{"formula": "monoclinic Mo₄Se₃S₅", "sg": "#8", "case": "-3.6% (100) biaxial strain", "xc": "r2SCAN+D3(BJ)", "a [Å]": 26.18, "length of lattice vector b [Å]": 3.102, "unit-cell edge length c [Å]": 5.365, "ρ [g/cm³]": 6.072, "mean nearest-neighbour (NN) spacing [Å]": 2.406, "minimum first-shell coordination distance d_min of Mo [Å]": 2.369}
{"formula": "MoWS₂Te₂", "case": "free-standing 2D crystal", "xc": "GGA-PBE", "calculated energy gap [eV]": 1.14}
{"formula": "B3AlP3Sb", "sg": "Amm2", "xc": "PET-MAD-S 1.6 (machine-learned potential)", "Debye characteristic temperature from elastic data [K]": 605.9}
{"formula": "hexagonal Cd₃B₂Ge₃C₂", "sg": "#187", "xc": "r²SCAN", "a [Å]": 3.601, "unit-cell edge length c [Å]": 13.91, "ρ [g/cm³]": 6.386, "mean nearest-neighbour (NN) spacing [Å]": 2.204, "minimum first-shell coordination distance d_min of B [Å]": 2.175, "first-shell B bond distance (max.) [Å]": 2.175}
{"formula": "B2 CsI", "case": "at 8 GPa", "observed": "CsI (CsCl type, Pm-3m) at ambient pressure: electron mass 0.96 m_e (polaron mass)", "xc": "GGA-PBEsol", "effective mass of electrons [m_0]": 0.41}
{"formula": "trigonal InGaNAs", "sg": "#156", "case": "+1% (112̄0) biaxial strain", "xc": "r²SCAN", "a [Å]": 3.788, "unit-cell edge length c [Å]": 6.242, "ρ [g/cm³]": 5.907, "mean nearest-neighbour (NN) spacing [Å]": 2.144, "minimum first-shell coordination distance d_min of As [Å]": 2.390, "first-shell As bond distance (max.) [Å]": 2.667}
{"formula": "Sb₂Te₃", "case": "free-standing 2D crystal", "xc": "PBE+D4", "calculated smallest direct gap [eV]": 0.873}
{"formula": "trigonal SrMg₂N₂", "sg": "#164", "xc": "GW (G0W0@PBE)", "calculated smallest direct gap [eV]": 2.580}
{"formula": "trigonal Ga₂AlP₂As", "sg": "#156", "xc": "PET-MAD-S 1.6 (machine-learned potential)", "polycrystalline shear modulus in the Voigt-Reuss-Hill approximation [GPa]": 45.30, "Young's modulus (Voigt–Reuss–Hill average) [GPa]": 112.8, "elastic constant C11 [GPa]": 142.4, "elastic constant C12 [GPa]": 43.52, "elastic constant C13 [GPa]": 34.69, "elastic constant C33 [GPa]": 152.9}
{"formula": "GaBSb2", "sg": "R3m", "xc": "LDA", "volume per atom [Å³/atom]": 22.5}
{"formula": "rhombohedral double perovskite Ba₂BiTaO₆", "case": "+1% (0001) biaxial strain", "xc": "LDA", "remark": "doubtful", "hole effective mass (harmonic mean over directions) [m_0]": 0.423}
{"formula": "rhombohedral Ru₄SnSi₃", "sg": "#146", "xc": "MACE-MPA-0 (machine-learned potential)", "heat of formation [eV atom⁻¹]": -0.45}
{"formula": "monoclinic Co₄Ge₇Si", "sg": "#5", "case": "-1.5% [100] uniaxial strain", "xc": "GGA-PBE", "volume per atom [Å³/atom]": 14.3}
{"formula": "Fe2PtPd2Ni3", "sg": "Pmm2", "xc": "EAM (force field)", "lowest zone-center optical phonon frequency (negative if imaginary) [cm-1]": 102.3}
{"formula": "WMoTe₄", "case": "free-standing 2D crystal", "xc": "PET-OMat-S (machine-learned potential)", "average in-plane Young's modulus of the sheet [N/m]": 76.50}
{"formula": "monoclinic AuCrO₂", "sg": "#12", "xc": "HSE", "calculated energy gap [eV]": 2.16}
{"formula": "perovskite KZnF3", "sg": "Pm-3m", "case": "on the lattice of KNiF3", "xc": "GGA-PBEsol", "mean nearest-neighbour (NN) spacing [Å]": 2.153, "mean bond length between the Zn site and its 6 nearest neighbours [Å]": 1.988}
{"formula": "In₆TeSSe₄", "case": "free-standing 2D crystal", "xc": "GGA-PBEsol", "remark": "doubtful", "ionization potential [eV]": 5.64}
{"formula": "AgCrZrS4", "sg": "P2/m", "xc": "GGA-PBE", "ρ [g/cm³]": 4.354, "mean nearest-neighbour (NN) spacing [Å]": 2.492, "a [Å]": 6.126, "length of lattice vector b [Å]": 3.609, "unit-cell edge length c [Å]": 6.547, "lattice parameter β (conventional cell) [degrees]": 92.01}
{"formula": "rhombohedral Sr₂LaRuO₆", "sg": "#148", "xc": "AM05", "magnetic moment per atom [μB per atom]": 0.30}
{"formula": "trigonal InGaN₂", "sg": "#156", "xc": "revPBE", "heat of formation [eV atom⁻¹]": -0.11}
{"formula": "FeAl", "sg": "Pm-3m", "case": "at 7.5 GPa", "observed": "FeAl (Pm-3m) at ambient pressure: ordered moment 0 μB (for Fe)", "xc": "PBE+D2", "electronic density of states near the Fermi level (within about 0.2 eV) [states/eV per atom]": 1.016, "⟨v_F⟩ [10⁵ m/s]": 3.405, "electron spin polarization in an energy window around E_F [%]": -70.64, "largest on-site spin moment [μB]": 0.672}
{"formula": "Mg2SSe", "sg": "P4/mmm", "case": "-0.75% uniaxial strain along [110]", "xc": "GGA-PBE", "hole effective mass (harmonic mean over directions) [m_0]": 0.406, "strain energy per atom [meV per atom]": 0.445, "uniaxial tensile stress (negative in compression) [GPa]": -0.945}
{"formula": "hexagonal KAg₄In₆", "sg": "#187", "xc": "PET-OMAD-S (machine-learned potential)", "heat of formation [eV atom⁻¹]": -0.10}